DFT results

crystal	symmetry	case	functional	remark	result	experimental value
Si5C3	R3m	+2% uniaxial strain along [0001]	GGA-PBEsol	-	V/N 12.2 Å³ per atom	-
rhombohedral MgCdS2	R3m, #160	-0.75% biaxial strain parallel to (0001)	mBEEF	-	energy relative to the unstrained structure 1.176 meV atom⁻¹; direction-averaged in-plane stress σ_ip (positive for tension) -0.850 GPa	-
Sr3BeN2O	P4/mmm	-	GGA-PBEsol	doubtful	mean clamped-ion dielectric constant 5.224; κ_l,avg (300 K) 5.055 W m-1 K-1; phonon thermal conductivity perpendicular to the c-axis at 300 K 5.890 W m-1 K-1; c-axis lattice thermal conductivity at 300 K 3.386 W m-1 K-1; average lattice thermal conductivity of the isotopically pure crystal at 300 K 5.069 W m-1 K-1; long-wavelength index of refraction (isotropic average) 2.286	-
NbNi2Si3	P-4m2	-	GGA-PBEsol	-	lowest optical-branch frequency at the BZ center (negative for an imaginary mode) 146.7 1/cm	-
orthorhombic ScYN2	Pmm2, #25	-	GGA-PBEsol	-	VRH shear modulus G 138.5 GPa; polycrystalline Young's modulus (Hill) 333.2 GPa; Voigt-Reuss-Hill Poisson ratio ν_VRH 0.203; longitudinal wave velocity of the polycrystalline aggregate 8.403 km/s; S-wave velocity of the polycrystalline material 5.129 km/s; elastic-constant Debye temperature T_D 721.5 K	-
orthorhombic NiCuIn	Amm2, #38	-	HSE	without LO-TO splitting	highest-frequency Γ mode without LO–TO splitting 264 1/cm	-
monoclinic Ag2CaSiSSe3	Cm, #8	-	BEEF-vdW	-	CBM effective mass 0.20 m_e	-
TiP-type ZrAs	-	at 2.5 gigapascals	optPBE-vdW	-	theoretical band gap E_g 0.00 eV	ZrAs (P63/mmc) at ambient pressure: band gap = 0 eV (metallic, no gap)